We ran PET-OMAD-S (machine-learned potential) on tetragonal LiPt$_{3}$Sr$_{2}$As$_{4}$ (space group P$\bar{4}$m2) (remark: without LO-TO splitting) and found that its highest-frequency Γ mode without LO–TO splitting is 414 cm-1. We ran SevenNet-l3i5 (machine-learned potential) on monoclinic Mg$_{3}$Zn$_{3}$Se$_{2}$Te$_{4}$ (space group Cm) (remark: without LO-TO splitting) and found that its highest-frequency Γ mode without LO–TO splitting is 259 cm-1. When BaW7O9 (space group P4/mmm) is calculated with PET-OMAD-S (machine-learned potential) (remark: without LO-TO splitting), the highest-frequency Γ mode without LO–TO splitting is 585 cm-1. When rhombohedral Bi$_{2}$SnK$_{2}$Rb$_{2}$ (space group R$\bar{3}$m) is calculated with MACE-MPA-0 (machine-learned potential) (remark: without LO-TO splitting), the highest-frequency Γ mode without LO–TO splitting is 175 cm-1. We ran PET-OMat-S (machine-learned potential) on trigonal CCrMo (space group P3m1) (remark: without LO-TO splitting) and found that its highest-frequency Γ mode without LO–TO splitting is 656 cm-1. We ran DFT-PBEsol on orthorhombic Al$_{5}$NiWTa (space group Pmm2) (remark: without LO-TO splitting) and found that its highest-frequency Γ mode without LO–TO splitting is 403 cm-1. When trigonal CoLiNa$_{2}$H$_{6}$ (space group P$\bar{3}$m1) is calculated with DFT-PBEsol (remark: without LO-TO splitting), the highest-frequency Γ mode without LO–TO splitting is 1822 cm-1. When monoclinic NiPtNb$_{2}$ (space group P2$_{1}$/m) is calculated with PET-OMat-S (machine-learned potential) (remark: without LO-TO splitting), the highest-frequency Γ mode without LO–TO splitting is 268 cm-1. When CsKCa2Bi2 (space group P4mm) is calculated with DFT-PBEsol (remark: without LO-TO splitting), the highest-frequency Γ mode without LO–TO splitting is 185 cm-1. When trigonal Al$_{3}$PAs$_{2}$ (space group P$\bar{3}$m1) is calculated with PET-OMat-S (machine-learned potential) (remark: without LO-TO splitting), the highest-frequency Γ mode without LO–TO splitting is 300 cm-1. We ran DFT-PBEsol on rhombohedral TaLaPb$_{2}$O$_{6}$ (space group R$\bar{3}$) (remark: without LO-TO splitting) and found that its highest-frequency Γ mode without LO–TO splitting is 753 cm-1. When orthorhombic Cu$_{4}$Au$_{2}$Pt (space group Cmmm) is calculated with EAM (force field) (remark: doubtful: it relaxed to a cell whose proportions differ from the given one's by over 8%; without LO-TO splitting), the highest-frequency Γ mode without LO–TO splitting is 234 cm-1. We ran DFT-PBEsol on TaTi2Mo3 (space group I4/mmm) (remark: without LO-TO splitting) and found that its highest-frequency Γ mode without LO–TO splitting is 264 cm-1. When orthorhombic Cu$_{4}$RbFr$_{3}$ (space group Pmmm) is calculated with DFT-HSE06 (remark: without LO-TO splitting), the highest-frequency Γ mode without LO–TO splitting is 66 cm-1. We ran PET-OMat-S (machine-learned potential) on tetragonal Ga$_{3}$Hg$_{4}$MgCa$_{2}$ (space group P$\bar{4}$m2) (remark: without LO-TO splitting) and found that its highest-frequency Γ mode without LO–TO splitting is 194 cm-1. We ran MACE-MPA-0 (machine-learned potential) on tetragonal GaRu$_{2}$Sc$_{3}$ (space group P4/mmm) (remark: without LO-TO splitting) and found that its highest-frequency Γ mode without LO–TO splitting is 277 cm-1. We ran MACE-MPA-0 (machine-learned potential) on trigonal Co$_{3}$Mn$_{2}$Ge (space group P$\bar{3}$m1) (remark: without LO-TO splitting) and found that its highest-frequency Γ mode without LO–TO splitting is 270 cm-1. When monoclinic C$_{12}$H$_{30}$I$_{4}$N$_{2}$ (space group C2/m) (under 6 GPa pressure) is calculated with DFT-r2SCAN (remark: without LO-TO splitting), the highest-frequency Γ mode without LO–TO splitting is 3217 cm-1. When C12H30I4N2 (C2/m) at ambient pressure is measured, the highest zone-centre phonon is 3011 cm⁻¹ (ATR infrared). We ran DFT-HSE06 on cubic In$_{2}$PdRh (space group Fm$\bar{3}$m) (remark: without LO-TO splitting) and found that its highest-frequency Γ mode without LO–TO splitting is 155 cm-1. We ran DFT (LDA) on SrRuO3 (space group P21/m) (remark: without LO-TO splitting) and found that its highest-frequency Γ mode without LO–TO splitting is 744 cm-1. When orthorhombic Co$_{3}$FeB$_{2}$ (space group Fmm2) is calculated with PET-OMat-S (machine-learned potential) (remark: without LO-TO splitting), the highest-frequency Γ mode without LO–TO splitting is 531 cm-1. We ran DFT-PBEsol on tetragonal Cu$_{2}$La$_{3}$O$_{7}$ (space group I4/mmm) (remark: without LO-TO splitting) and found that its highest-frequency Γ mode without LO–TO splitting is 653 cm-1. We ran DFT-HSE06 on tetragonal Bi$_{2}$AlSr (space group P4/mmm) (remark: without LO-TO splitting) and found that its highest-frequency Γ mode without LO–TO splitting is 157 cm-1. We ran SevenNet-0 (machine-learned potential) on rhombohedral Sn$_{6}$AuCu (space group R$\bar{3}$) (remark: without LO-TO splitting) and found that its highest-frequency Γ mode without LO–TO splitting is 167 cm-1. We ran SevenNet-0 (machine-learned potential) on tetragonal Al$_{3}$Cu$_{2}$Au (space group P4/mmm) (remark: without LO-TO splitting) and found that its highest-frequency Γ mode without LO–TO splitting is 359 cm-1. When tetragonal PbPt$_{5}$Ge (space group P4/mmm) is calculated with PET-OMAD-S (machine-learned potential) (remark: without LO-TO splitting), the highest-frequency Γ mode without LO–TO splitting is 240 cm-1. We ran SevenNet-0 (machine-learned potential) on orthorhombic CuSr$_{2}$PAs (space group Cmc2$_{1}$) (remark: without LO-TO splitting) and found that its highest-frequency Γ mode without LO–TO splitting is 262 cm-1. We ran PBEsol+D3 on hexagonal AsSeBr (space group P6$_{3}$mc) (remark: without LO-TO splitting) and found that its highest-frequency Γ mode without LO–TO splitting is 272 cm-1. When rhombohedral ordered Ba$_{0.25}$Sr$_{0.5}$Ca$_{0.25}$Hf$_{0.5}$Ti$_{0.5}$O$_{3}$ (space group R3m) is calculated with MACE-MPA-0 (machine-learned potential) (remark: without LO-TO splitting), the highest-frequency Γ mode without LO–TO splitting is 846 cm-1. When orthorhombic C$_{5}$H$_{5}$Br$_{2}$N (space group Pca2$_{1}$) (under 3 GPa pressure) is calculated with PET-MAD-S 1.6+D3(BJ) (machine-learned potential) (remark: doubtful: it relaxed to a cell whose proportions differ from the given one's by over 8%; without LO-TO splitting), the highest-frequency Γ mode without LO–TO splitting is 3257 cm-1. When tetragonal Mo$_{3}$V$_{4}$ (space group I4/mmm) is calculated with PET-OMAD-S (machine-learned potential) (remark: without LO-TO splitting), the highest-frequency Γ mode without LO–TO splitting is 292 cm-1. We ran DFT-PBEsol on PbFCl-type lanthanum fluorosulfide (+1% equibiaxial strain in (001), other strain components zero) (remark: without LO-TO splitting) and found that its highest-frequency Γ mode without LO–TO splitting is 327 cm-1.